β-magnesium molybdate
functional: r²SCANh
calculated energy gap: 5.04 eV
measured: band gap 4.97 eV (single crystal, optical absorption edge)

Pb3Bi(PO4)3 in Cc
functional: r2SCAN
a: 10.432 Å
b-axis length: 14.728 Å
length of lattice vector c: 9.020 Å

antifluorite rubidium oxide
functional: HSE06+D3
a: 6.603 Å
measured: a = 6.74 Å (fluorite, X-ray diffraction)

SrBi₂O₆ in P3̄1m, single point on the r2SCAN geometry
functional: mTASK
calculated smallest direct band-gap energy E_g,dir: 2.79 eV

antimony tetroxide in Pna2₁
functional: optB86b-vdW
average volume per atom: 13.2 A^3/atom
measured: volume 12.90 Å³/atom (diffraction)

chalcopyrite cadmium germanium arsenide
functional: PBE+D3
longitudinal acoustic velocity (v_L): 4.16 km/s
transverse sound speed c_T: 2.23 km/s
Debye temperature (Θ_D): 251 K
measured: longitudinal speed of sound 3.78 km/s, Debye temperature 257 K (chalcopyrite, 4.2 K, from elastic constants)

CsLaP₄O₁₂ in P2₁, single point on the r2SCAN geometry
functional: G₀W₀@r²SCAN, plus r²SCAN's shift by spin-orbit coupling
calculated smallest direct band-gap energy E_g,dir: 9.09 eV

ferrosilite (ferrous metasilicate) in Pbca
functional: r²SCAN+rVV10
bulk modulus K: 102 GPa
measured: bulk modulus 101 GPa (ferrosilite (orthorhombic pyroxene), single crystal, 298 K, adiabatic)